Computed values

1. Sr2AuO2I in R-3m: r²SCAN (remark: doubtful) m_h* (harmonic average over directions) 6.559 m_e
2. Li3Zn in Fm-3m: PET-OMAD-S (machine-learned potential) shear modulus (VRH average) 8.67 GPa, Hill-averaged Young's modulus 23.33 GPa, elastic stiffness c11 27.76 GPa, elastic stiffness c12 23.83 GPa, elastic stiffness c44 20.43 GPa, ν (Hill average) 0.345
3. Ti5Co4Al in P4/mmm: LDA (remark: doubtful: it relaxed to a cell whose proportions differ from the given one's by over 8%) total magnetic moment per atom 0.0 μ_B/atom
4. Cr2MoCu12 in I4/m: GGA-PBEsol enthalpy of formation 0.2 eV/atom
5. Sr2CaMgCl8 in Pmmm: HSE volume 29 A^3/atom
6. PtSn4-type IrSn4, +2% uniaxial strain along [001]: GGA-PBEsol applied uniaxial stress (σ > 0 for tension) 2.054 GPa
7. C2N4O4S3 in C2/c, at 1.5 GPa: LDA volume 13 A^3/atom; vs experiment: C2N4O4S3 (C2/c) at ambient pressure: volume = 15.61 Å³/atom (293 K, diffraction)
8. BaSrSc2F10 in C2: HSE enthalpy of formation -4.1 eV/atom